At the PET-OMat-S (machine-learned potential) level, La<sub>2</sub>PtCuN in P4/mmm, No. 123 shows an atomic volume of 20.2 Å^3/atom.

According to rigid-ion Morse (force field), rhombohedral alite (Ca<sub>3</sub>SiO<sub>5</sub>) ((10-10) biaxial strain, ε = -3.6%) has an atomic volume of 13.3 Å^3/atom. Experiment gives unstrained Ca3SiO5 (R3m) a volume of 13.10 Å³/atom (diffraction).

According to r2SCAN+D3(BJ)-ATM, CaCu<sub>4</sub>P<sub>2</sub> in R-3m, No. 166 ((0001) biaxial strain, ε = +1%) has an atomic volume of 14.7 Å^3/atom.

According to DFT-PBEsol, Pb<sub>2</sub>BiSbSe<sub>5</sub> in Cm, No. 8 has an atomic volume of 29.2 Å^3/atom.

According to revTPSS, Mg2Si in Fm-3m has an atomic volume of 21.2 Å^3/atom. In experiments on it, the volume is 21.22 Å³/atom (diffraction).

At the HSEsol level, PbSiGe2 in C2/m (+2% uniaxial strain along [010]) shows an atomic volume of 25.6 Å^3/atom.

At the MS-B86bl level, TaNbCr<sub>4</sub> in F-43m, No. 216 shows an atomic volume of 13.5 Å^3/atom.

At the r2SCAN+D4+SOC level, Zn<sub>4</sub>STe<sub>3</sub> in I-42m, No. 121 shows an atomic volume of 25.7 Å^3/atom.

At the EAM (force field) level, Pd<sub>5</sub>Au<sub>2</sub>Cu in I4/mmm, No. 139 shows an atomic volume of 15.0 Å^3/atom.

According to MACE-MPA-0 (machine-learned potential), Ti<sub>3</sub>Li in P4/mmm, No. 123 has an atomic volume of 17.6 Å^3/atom.

At the DFT-HSE06 level, Al<sub>4</sub>AsSb<sub>3</sub> in Pmm2, No. 25 shows an atomic volume of 27.6 Å^3/atom.

According to DFT-r2SCAN, SrRhSn in P4/nmm, No. 129 has an atomic volume of 25.8 Å^3/atom.

According to AM05, Hf2IrNi3 in R-3m has an atomic volume of 14.0 Å^3/atom.

At the DFT-HSE06 level, Sr<sub>2</sub>Au<sub>3</sub>Pb in R-3m, No. 166 shows an atomic volume of 25.3 Å^3/atom.

According to LAK, CoSnGe in F-43m, No. 216 has an atomic volume of 17.8 Å^3/atom.

According to DFT-PBEsol, NbTa<sub>2</sub>W<sub>3</sub> in P2/m, No. 10 has an atomic volume of 16.5 Å^3/atom.

At the DFT-PBEsol level, CoSc<sub>3</sub>N in Pm-3m, No. 221 shows an atomic volume of 15.7 Å^3/atom.

At the DFT-PBEsol level, CdGe<sub>2</sub>ZnO<sub>4</sub> in Pm, No. 6 shows an atomic volume of 14.1 Å^3/atom.

At the DFT-PBEsol level, V<sub>5</sub>Pb in Cmmm, No. 65 shows an atomic volume of 14.5 Å^3/atom.

At the OFR2 level, Cu3Au-type MnPt<sub>3</sub> ((111) biaxial strain, ε = -1%) shows an atomic volume of 14.5 Å^3/atom. When unstrained MnPt3 (Pm-3m) is measured, the volume is 14.83 Å³/atom (diffraction).

According to N12-SX, SrMg<sub>2</sub>P<sub>2</sub> in P-3m1, No. 164 (under uniaxial strain of +2.4% in the [0001] direction) has an atomic volume of 23.1 Å^3/atom.

At the DFT-PBEsol level, Ca<sub>2</sub>H<sub>2</sub>O<sub>2</sub>ClBr in P3m1, No. 156 shows an atomic volume of 16.1 Å^3/atom.

According to DFT-r2SCAN, TaNi<sub>2</sub>Al in Fm-3m, No. 225 has an atomic volume of 13.1 Å^3/atom.

According to DFT-HSE06, Cu<sub>4</sub>Zn<sub>3</sub>Al in I4/mmm, No. 139 has an atomic volume of 13.0 Å^3/atom.